compound; symmetry; system; functional; remark; volume [Å³ per atom]; experiment
Eu2Mg6Ni9Y; P6/mmm; -; PBE+U; -; 17.1; -
Ag; Fm-3m; -; SCAN; -; 17.1; volume 16.87 Å³/atom (diffraction)
BaO6SrTi2; P4mm; -; WC; -; 12.3; -
AlAs2Ga2P; Imm2; -; DFT-PBEsol; -; 22.3; -
W2C; Pbcn; -0.8% uniaxial strain along [001]; DFT-PBEsol; -; 12.3; -
LaPbSc; I4/mmm; -; DFT-PBEsol; -; 29.2; -
FeIr; R-3m; (0001)-plane biaxial strain: +3%; DFT-PBEsol; -; 13.4; -
CuRu2Ti; P4/mmm; -; DFT-PBEsol; -; 13.3; -
rock-salt ScN; Fm-3m; -; PET-MAD-S 1.6 (machine-learned potential); -; 11.2; volume 10.94 Å³/atom (diffraction)
Si2VZr; Pmmm; -; DFT-PBE; -; 15.6; -
hcp Nb; P63/mmc; -; SevenNet-0 (machine-learned potential); -; 19.0; Nb (Im-3m): volume 18.56 Å³/atom (diffraction)
BiIn; Immm; +0.5% strain applied along the [100] axis; DFT-PBEsol; -; 29.1; unstrained BiIn (P4/nmm): volume 29.88 Å³/atom (diffraction)
FePt; R-3m; (0001)-plane biaxial strain: -2%; MEAM (force field); not the ground state; 13.3; unstrained FePt (P4/mmm): volume 13.80 Å³/atom (diffraction)
HgPb5S3Te3; P3m1; -; DFT-PBEsol; -; 36.4; -
CdMg4Se5; I-4m2; -; PET-OMAD-S (machine-learned potential); -; 26.6; -
AgCo2Ni; P4mm; -; DFT-PBE; -; 12.6; -
O6Pb2RuSn; P4/mmm; -; DFT-PBEsol; -; 12.8; -
Ba2HfReO6; P4/mmm; -; DFT-PBE; -; 14.1; -
BiLi2NbO6; R3; -; optB88-vdW; -; 12.2; -
Ti3Nb2C2N3; Imm2; -2.25% biaxial strain in the (001) plane; MACE-MPA-0 (machine-learned potential); -; 10.0; -
B2 AuMg; Pm-3m; -; revPBE+D3(BJ); -; 16.8; volume 17.48 Å³/atom (diffraction)
AlGa3N4; P3m1; (0001)-plane biaxial strain: +3%; DFT-r2SCAN; -; 11.6; -
BaMg4Si3; P4/mmm; -; PET-OMAD-S (machine-learned potential); -; 22.4; volume 22.90 Å³/atom (293 K, diffraction)
Mo2Se8TaW; Pmm2; (010)-plane biaxial strain: +2.4%; GFN1-xTB (tight binding); -; 19.9; -